Crystal & Symmetry & System & measured & Functional & Remark & Result \\
\hline
trigonal TaMo3S6Se2 & P3m1, No. 156 & biaxially strained by -4.5% in the (0001) plane & - & LDA & - & density of states N(E) averaged over approximately EF ± 0.4 eV 0.204 states/eV per atom \\
tetragonal ordered Si0.5Ge0.25Sn0.25 & P-4m2, No. 115 & -3% uniaxial strain parallel to [001] & - & GFN1-xTB (tight binding) & - & strain energy 3.691 meV/atom; stress along the uniaxial loading direction (positive for tension) -1.553 GPa \\
In4Sb3P & P-43m & - & - & PBEsol & - & lowest optical phonon frequency at Γ (imaginary shown as negative) 42.77 1/cm \\
orthorhombic Si3GeSn2 & Imm2, No. 44 & biaxially strained by +0.5% in the (001) plane & - & PBEsol & - & volume 25 Å³/atom \\
monoclinic AlSc3O6 & Cm, No. 8 & uniaxial ε_[010] = +1.6%, ε⊥ = 0 & - & rigid-ion Morse (force field) & - & strain energy 2.609 meV/atom; stress along the uniaxial loading direction (positive for tension) 4.494 GPa \\
orthorhombic Nb2Hf2ZrN5 & Imm2, No. 44 & cell parameters taken from ZrRu2Nb2N5 & - & r2SCAN+SOC & - & density of states N(E) averaged over approximately EF ± 0.2 eV 0.375 states/eV per atom \\
cubic MoHfBaO6 & F-43m, No. 216 & - & - & PBE & - & volume 15 Å³/atom \\
orthorhombic NiPdPtFe & Pmmm, No. 47 & - & - & PBEsol & - & net spin moment 1.2 μ_B/atom \\
cubic SnTiSr2O6 & Fm-3m, No. 225 & (001) in-plane biaxial strain of +2%, no out-of-plane cell relaxation & - & PBEsol & - & average nearest-neighbour interatomic distance 2.148 Å; shortest Sn–neighbor distance in the first coordination shell 2.037 Å; first-shell Sn bond distance (max.) 2.073 Å \\
cubic Ga2ScAu & Fm-3m, No. 225 & - & - & PBE & - & length of lattice vector a 6.598 Å; crystallographic density Dx 8.818 g/cm^3; average nearest-neighbour interatomic distance 2.857 Å \\
β-CrPO4 & - & - & - & PBE0 & not the ground state & net spin moment 0.5 μ_B/atom \\
orthorhombic ZrLaNO2 & Pmma, No. 51 & - & - & r2SCAN & - & volume 14 Å³/atom \\
wurtzite CdO & - & - & CdO (rocksalt, Fm-3m): highest zone-centre phonon 262 cm⁻¹ (infrared measurements) & WC & without LO-TO splitting & highest Γ-point phonon frequency 435 1/cm \\
cubic In4FeMnO8 & F-43m, No. 216 & biaxially strained by +2% in the (001) plane & - & PBEsol & not the ground state & calculated band gap 0.0 eV \\
anatase HfO2 & I41/amd & -3% biaxial strain in the (001) plane, other dimensions held & - & PET-OMAD-S (machine-learned potential) & - & strain energy 38.93 meV/atom; average in-plane stress (tensile positive) -16.16 GPa \\
monoclinic Ni3Pt3Ge2Si & Pm, No. 6 & biaxially strained by -4.5% in the (001) plane & - & LDA & - & density of states N(E) averaged over approximately EF ± 0.2 eV 0.257 states/eV per atom \\
hexagonal PbSi4C7 & P-6, No. 174 & - & - & GFN1-xTB (tight binding) & - & conduction-band effective mass 0.21 m₀ \\
monoclinic Bi2Eu2O5 & P21/c, No. 14 & - & - & PBE+U & - & length of lattice vector a 7.309 Å; b-axis lattice constant 7.049 Å; cell length c 6.399 Å; angle between the a and c axes of the conventional cell 103.6 deg \\
TlBiO3 & Pm-3m & - & - & PET-OMat-S (machine-learned potential) & - & volume 16 Å³/atom \\
rhombohedral Ni2NF & R3m, No. 160 & - & - & PBE+U & - & density of states N(E) averaged over approximately EF ± 0.2 eV 0.424 states/eV per atom; mean magnitude of the group velocity on the Fermi surface 3.053 10⁵ m/s; spin polarization around the Fermi energy -54.38 %; largest single-site spin moment (m_max) 1.596 Bohr magnetons \\
KNa4AuSb2 & R-3m & - & - & SevenNet-0+D3(BJ) (machine-learned potential) & - & modulus of rigidity (Hill average) 5.84 GPa; Hill Young's modulus EH 16.14 GPa; stiffness matrix element C11 42.18 GPa; stiffness matrix element C12 21.91 GPa; stiffness matrix element C13 14.61 GPa; stiffness matrix element C33 26.33 GPa \\
Ru3Ni & Immm & - & - & vdW-DF-cx & - & density of states N(E) averaged over approximately EF ± 0.2 eV 1.151 states/eV per atom; mean magnitude of the group velocity on the Fermi surface 3.386 10⁵ m/s \\
hexagonal ordered W0.25Mo0.75Se2 & P-6m2, No. 187 & -1% uniaxial strain parallel to [1-100] & - & PBE+D3(BJ) & - & length of lattice vector a 3.255 Å; cell length c 25.53 Å; crystallographic density Dx 7.776 g/cm^3; average nearest-neighbour interatomic distance 2.521 Å; shortest W–neighbor distance in the first coordination shell 2.527 Å; first-shell W bond distance (max.) 2.534 Å \\
B2 RuAl & Pm-3m & - & volume 13.39 Å³/atom (diffraction) & PBEsol & - & volume 13 Å³/atom \\
monoclinic Sn2Ge2SSe3 & Pm, No. 6 & shear strain of +0.75% between the [001] and [100] directions & - & rVV10 & - & calculated band gap 0.8 eV \\
tetragonal TiZrHf2Ba4O12 & I4mm, No. 107 & - & - & PBEsol & - & calculated band gap 2.6 eV \\
monoclinic ordered GeS0.5Se0.5 & Pm, No. 6 & - & GeS0.5Se0.5 (alloy, Pnma): smallest direct gap 1.38 eV (polarised absorption and photoreflectance) & HSE06@PBE & - & calculated minimum direct energy gap 1.568 eV \\
tetragonal ReNaS4 & I41/amd, No. 141 & - & - & SCAN & - & hole effective mass mh* harmonically averaged over directions 0.609 m₀ \\
orthorhombic NiCoSrBaO5 & Pmmm, No. 47 & under 6 GPa pressure & - & PBE+U & doubtful: the cell isn't fully relaxed & volume 12 Å³/atom \\
ZrTi2VSi4 & Pmmm & - & - & PBEsol & - & length of lattice vector a 3.587 Å; b-axis lattice constant 4.301 Å; cell length c 7.586 Å; crystallographic density Dx 4.970 g/cm^3; average nearest-neighbour interatomic distance 2.574 Å; shortest Ti–neighbor distance in the first coordination shell 2.530 Å \\
hexagonal MgKBO3 & P63/mmc, No. 194 & - & - & MACE-MPA-0 (machine-learned potential) & - & incompressibility 93 GPa \\
tetragonal ZnLu6GeC2 & P4/mmm, No. 123 & cell parameters taken from Lu6ZnSnC2 & - & revPBE & - & density of states N(E) averaged over approximately EF ± 0.2 eV 0.387 states/eV per atom \\